Computed values

PtInSn (F-43m), (211) surface
functional: r2SCAN+rVV10
E_surf: 1.23 J m-2

Sr₄AcAsSe₄ (P4/nmm)
functional: r2SCAN+rVV10
heat of formation: -2.26 eV atom⁻¹

LaI₂Br (Cmcm), (011) surface plane
functional: r2SCAN+rVV10
remark: perhaps lowered by a distortion
E_surf: 0.16 J m-2

Er₃Pt₄ (R-3)
functional: r2SCAN
atomic volume: 19.7 Å^3/atom

LiMg3Ga3Te8 (P-4)
functional: r2SCAN
shear modulus of elasticity: 15 GPa
modulus of elasticity: 40 GPa

CeIn₇(BO₃)₈ (R-3)
functional: r2SCAN
remark: the magnetic order is undecided
largest local moment: 0.95 Bohr magnetons
magnetization: 0.03 T
energetic preference for ferromagnetism over the lowest-lying alternative ordering: 0.0 meV per magnetic atom

AcSi₂ (I4₁/amd), (103) surface plane
functional: r2SCAN+rVV10
workfunction: 3.90 eV

Ni8Al2O11 (P-3m1)
functional: r2SCAN+U
calculated E_gap: 1.96 eV

β-trilithium tantalate (C2/c)
functional: r2SCAN
depth of the electron polaron state below the conduction band minimum: 2.45 eV
self-trapping energy EST for electrons: 1.01 eV

scandium diboride (ScB₂) (I4₁/amd)
functional: r2SCAN
density: 3.68 g/cm3
decomposition energy ΔEd (compound minus competing phases): 121 meV/atom
cohesive energy: 6.25 eV atom⁻¹
electronic density of states at the Fermi level N(EF): 0.30 per eV per atom
experimental value: ScB2 (P6/mmm): density 3.65 g/cm³

BaIrZn (P6₃/mmc)
functional: r2SCAN
incompressibility: 66 GPa

TeSO₅ (P-1)
functional: r2SCAN+D4
atomic volume: 13.5 Å^3/atom

Sc₂AgZn (P4/mmm), neutral vacant Zn site (Va_{Zn})
functional: r2SCAN
M_tot(with vacancy) − M_tot(pristine): 0.00 Bohr magnetons

K₆Tl₃Hg₁₀VS₂₀ (C2)
functional: r2SCAN+rVV10
heat of formation: -0.59 eV atom⁻¹

ScZrBi2 (P-6m2)
functional: r2SCAN+rVV10
net magnetic moment μ: 0.00 μ_B/atom

MnCo₃NiAl₅ (R3m), (11-20) surface plane
functional: r2SCAN
E_surf: 1.91 J m-2

Cs₂Cu₂TiGeO₆ (P2₁/m)
functional: HSE06
calculated E_gap: 3.52 eV

SbS₂ (P-1)
functional: r2SCAN+rVV10
net magnetic moment μ: 0.00 μ_B/atom

GdBi₁₆InAs₆Te₁₈ (P1)
functional: r2SCAN+rVV10
shear modulus of elasticity: 16 GPa
modulus of elasticity: 40 GPa

Li₁₄Pt₃Au₂B₁₀C₁₀ (R-3m), without spin polarization
functional: r2SCAN+D4
atomic volume: 9.3 Å^3/atom

Gd3BiO6 (P-3m1)
functional: r2SCAN
atomic volume: 14.5 Å^3/atom

LaNi₄ (R-3m)
functional: PBEsol
density: 8.65 g/cm3
decomposition energy ΔEd (compound minus competing phases): 32 meV/atom
electronic density of states at the Fermi level N(EF): 0.87 per eV per atom

filled skutterudite BaPt₄Ge₁₂, without spin polarization
functional: r2SCAN
shear modulus of elasticity: 18.1 GPa
modulus of elasticity: 51.4 GPa

Y2CuO4 (Cmce)
functional: PET-OMat corrected by r2SCAN+U, by classical dynamics
remark: perhaps an upper limit
log₁₀ D*(O) (value or upper bound, 1200 K, 2% O vacancies, MD with a DFT-corrected MLIP): -7.36 cm²/s

B₃P (Pa-3)
functional: the study of doping limits (r2SCAN, against HSE06's band edges)
p-type doping limit above the VBM: 0.22 eV
n-type pinning energy below the CBM: -0.70 eV

trisilicon tetranitride (Si₃N₄) (P2/m)
functional: HSE06
calculated Eg (direct): 5.03 eV
experimental value: Si3N4 (cubic spinel, Fd-3m): band gap 4.8 eV (powder, soft X-ray absorption and emission spectroscopy)

Ir₂Si₃S₃ (R-3)
functional: r2SCAN
net magnetic moment μ: 0.00 μ_B/atom

Zr₇TiNi₈BAs₇ (Pm)
functional: PBEsol
net magnetic moment μ: 0.00 μ_B/atom

K₂Zn₆O₇ (P4₂/mnm)
functional: r2SCAN+rVV10
atomic volume: 12.8 Å^3/atom
experimental value: K2Zn6O7 (P42nm): volume 13.20 Å³/atom (diffraction)

La₅Th₃Ge₆ (Amm2)
functional: r2SCAN
calculated E_gap: 0.00 eV

Bi3SCl7 (P3m1), (01-11) surface
functional: r2SCAN+D4
E_surf: 0.23 J m-2

Bi₅As₁₁O₂₃ (P1)
functional: r2SCAN+rVV10
atomic volume: 15.5 Å^3/atom